GeN4O2Si2Ti [#1], +2% uniaxial strain parallel to [010] by GGA-PBEsol -> lattice constant a 5.052 Å, lattice constant b 5.600 Å, lattice constant c 5.482 Å, density 3.205 g/cm³, mean distance to the nearest neighbour 1.714 Å, shortest distance from Ti to its first shell of neighbours 1.820 Å
FeNiSi2 [#4], +3% uniaxial strain parallel to [100] by GGA-PBE -> lattice constant a 4.588 Å, lattice constant b 4.434 Å, lattice constant c 4.430 Å, density 6.293 g/cm³, mean distance to the nearest neighbour 2.309 Å, shortest distance from Si to its first shell of neighbours 2.293 Å
LiZnPO4 (lithium zinc orthophosphate) [#82], -2% uniaxial strain parallel to [001] by GGA-PBEsol -> lattice constant a 4.767 Å, lattice constant c 7.272 Å, density 3.363 g/cm³, mean distance to the nearest neighbour 1.672 Å, shortest distance from Li to its first shell of neighbours 1.987 Å, longest distance from Li to its first shell of neighbours 1.987 Å
CuI (copper monoiodide) [#156], (0001) biaxial strain, ε = +1% by r2SCAN+D3(BJ) -> lattice constant a 4.138 Å, lattice constant c 21.41 Å, density 5.978 g/cm³, mean distance to the nearest neighbour 2.579 Å, shortest distance from I to its first shell of neighbours 2.575 Å, longest distance from I to its first shell of neighbours 2.674 Å [observed: unstrained CuI (marshite, F-43m): density = 5.63 g/cm³]
D1a MoNi4, (001) biaxial strain, ε = +0.5% by GGA-PBE -> lattice constant a 5.760 Å, lattice constant c 3.536 Å, density 9.362 g/cm³, mean distance to the nearest neighbour 2.536 Å, shortest distance from Ni to its first shell of neighbours 2.535 Å, longest distance from Ni to its first shell of neighbours 2.580 Å [observed: unstrained MoNi4 (D1a, I4/m): a = 5.73, c = 3.57 Å]
Cu5MnO4 [#41] by PBE+U -> lattice constant a 4.745 Å, lattice constant b 10.59 Å, lattice constant c 10.30 Å
Al4AsGaP4 [#160], 4 GPa by r²SCAN -> lattice constant a 3.844 Å, lattice constant c 47.08 Å, density 3.113 g/cm³, mean distance to the nearest neighbour 2.344 Å, shortest distance from P to its first shell of neighbours 2.335 Å, longest distance from P to its first shell of neighbours 2.347 Å
ordered Mg0.5Zn0.5O [#156], +1.6% uniaxial strain parallel to [0001] by GGA-PBE -> lattice constant a 3.283 Å, lattice constant c 15.89 Å, density 4.087 g/cm³, mean distance to the nearest neighbour 1.999 Å, shortest distance from Zn to its first shell of neighbours 2.006 Å, longest distance from Zn to its first shell of neighbours 2.024 Å
ordered Sc0.5Ga0.5N [#123] by GGA-PBE -> lattice constant a 3.115 Å, lattice constant c 4.443 Å, density 5.496 g/cm³, mean distance to the nearest neighbour 2.203 Å, shortest distance from N to its first shell of neighbours 2.203 Å, longest distance from N to its first shell of neighbours 2.221 Å
N2NbRu [#123] by GGA-PBE -> lattice constant a 3.107 Å, lattice constant c 4.316 Å, density 8.849 g/cm³, mean distance to the nearest neighbour 2.158 Å, shortest distance from Ru to its first shell of neighbours 2.158 Å, longest distance from Ru to its first shell of neighbours 2.197 Å
RbAgO [I4/mmm] by GGA-PBE -> lattice constant a 10.20 Å, lattice constant c 5.906 Å, density 4.524 g/cm³, mean distance to the nearest neighbour 2.341 Å [observed: a = 10.025, c = 5.67 Å]
Co3Fe2Pt3 [#65], 20 GPa by GGA-PBE -> lattice constant a 7.366 Å, lattice constant b 7.387 Å, lattice constant c 3.574 Å, density 14.92 g/cm³, mean distance to the nearest neighbour 2.510 Å, mean distance from the Co site to its 12 nearest neighbours 2.566 Å
ordered Hf0.25Ti0.75Si [#31], (001) biaxial strain, ε = -0.5% by LDA -> lattice constant a 3.608 Å, lattice constant b 12.93 Å, lattice constant c 5.007 Å, density 6.178 g/cm³, mean distance to the nearest neighbour 2.465 Å, shortest distance from Si to its first shell of neighbours 2.380 Å
Cd4Mg3SeTe6 [#8] by GGA-PBEsol -> lattice constant a 15.02 Å, lattice constant b 4.541 Å, lattice constant c 13.56 Å, density 4.933 g/cm³, mean distance to the nearest neighbour 2.739 Å, β of the conventional cell 95.69 °
Fe2Ni5 [#12], (001) biaxial strain, ε = +1.5% by GGA-PBEsol -> lattice constant a 8.299 Å, lattice constant b 2.498 Å, lattice constant c 7.293 Å, density 8.934 g/cm³, mean distance to the nearest neighbour 2.448 Å, shortest distance from Ni to its first shell of neighbours 2.424 Å
ScMn6Ge6 [P6/mmm] by GGA-PBE -> lattice constant a 5.123 Å, lattice constant c 8.101 Å, density 7.308 g/cm³, mean distance to the nearest neighbour 2.540 Å [observed: a = 5.161, c = 8.076 Å (300 K, neutron powder diffraction)]